1. AgGa2HO4 [Pmn21]: r²SCAN V/N 10.3 Å³ per atom
2. AuInO2 [R-3m]: r2SCANh V/N 14.6 Å³ per atom
3. K2O3Os [Immm]: r2SCAN+rVV10 V/N 17.0 Å³ per atom
4. CuHfInS4 [P4122]: r2SCAN+rVV10 V/N 20.3 Å³ per atom
5. Bi2In2S9Sc2 [P21/m]: r2SCAN+rVV10 V/N 23.1 Å³ per atom
6. CdCsSe3Y [Cmcm]: r2SCAN+rVV10 V/N 31.1 Å³ per atom; vs measured: volume = 30.91 Å³/atom (153 K, diffraction)
7. KNbTeO6 [P312]: r²SCAN V/N 15.9 Å³ per atom
8. AlPtSc [P-62m]: r²SCAN V/N 17.5 Å³ per atom
9. YSc3Hf5Ge8Se24 [Cm]: r2SCAN+D4 V/N 25.0 Å³ per atom
10. Ti8C7N [Fm-3m]: r²SCAN V/N 10.0 Å³ per atom
11. CsMnN2 [Cmce]: r²SCAN V/N 19.0 Å³ per atom
12. CdNTi2 [C2/m]: r²SCAN V/N 14.2 Å³ per atom
13. FeSi2Ti2 [C2/m]: r²SCAN V/N 13.9 Å³ per atom
14. Ba8Ni3O24Ta4 [R-3m]: r2SCAN+U V/N 14.2 Å³ per atom
15. NaSr2Y2Ge2O8(AsO4) [I41/acd]: HSE06 V/N 14.0 Å³ per atom
16. RbMgAlP2 [P2/c]: r²SCAN V/N 24.6 Å³ per atom